formula; space group; functional; result; experimental value
SrCuSn2 intermetallic; Cmcm, orthorhombic; r2SCAN; "ρ (I ∥ a) at room temperature 19 μΩ-cm; b-axis resistivity at room temperature 88 μΩ-cm; c-axis resistivity at room temperature 16 μΩ-cm"; -
Mg3PtAu2 intermetallic; P4/mmm, tetragonal; r2SCAN; "ρ (I ∥ a) at room temperature 6.3 μΩ-cm; c-axis resistivity at room temperature 7.7 μΩ-cm"; -
YAu2Si2; I4/mmm; r2SCAN; "ρ (I ∥ a) at room temperature 18 μΩ-cm; c-axis resistivity at room temperature 17 μΩ-cm"; -
LaOs2Si2; I4/mmm; PBEsol + spin-orbit coupling; "ρ (I ∥ a) at room temperature 31 μΩ-cm; c-axis resistivity at room temperature 13 μΩ-cm"; -
HfMoP; P-62m; PBEsol + spin-orbit coupling; "ρ (I ∥ a) at room temperature 82 μΩ-cm; c-axis resistivity at room temperature 28 μΩ-cm"; -
Ti8C5; R-3m; r2SCAN; "ρ (I ∥ a) at room temperature 41 μΩ-cm; c-axis resistivity at room temperature 50 μΩ-cm"; -
GaTi4N3; P63/mmc; r2SCAN; "ρ (I ∥ a) at room temperature 49 μΩ-cm; c-axis resistivity at room temperature 50 μΩ-cm"; -
Co3Pd; P63/mmc; PBEsol; "ρ (I ∥ a) at room temperature 2.6 μΩ-cm; c-axis resistivity at room temperature 3.1 μΩ-cm"; -
WPt intermetallic; Pmma, orthorhombic; PBEsol + spin-orbit coupling; "ρ (I ∥ a) at room temperature 19 μΩ-cm; b-axis resistivity at room temperature 14 μΩ-cm; c-axis resistivity at room temperature 48 μΩ-cm"; -
Ho2NiSn6 intermetallic; Cmmm, orthorhombic; r2SCAN; "ρ (I ∥ a) at room temperature 12 μΩ-cm; b-axis resistivity at room temperature 52 μΩ-cm; c-axis resistivity at room temperature 15 μΩ-cm"; -
tantalum; P-421m, tetragonal; r2SCAN; "ρ (I ∥ a) at room temperature 220 μΩ-cm; c-axis resistivity at room temperature 170 μΩ-cm"; "Ta (Im-3m): resistivity = 13.1 μΩ cm (polycrystal, 293 K, handbook value); Ta (bcc, Im-3m): resistivity = 12.4 μΩ cm (291 K)"
LiCaSn intermetallic; P-6m2, hexagonal; PBEsol + spin-orbit coupling; "ρ (I ∥ a) at room temperature 59 μΩ-cm; c-axis resistivity at room temperature 65 μΩ-cm"; -
Fe4Ge (iron germanide); I4/m, tetragonal; PBEsol; "ρ (I ∥ a) at room temperature 17 μΩ-cm; c-axis resistivity at room temperature 19 μΩ-cm"; -
PrCu4Al8; I4/mmm; r2SCAN; "ρ (I ∥ a) at room temperature 14 μΩ-cm; c-axis resistivity at room temperature 13 μΩ-cm"; -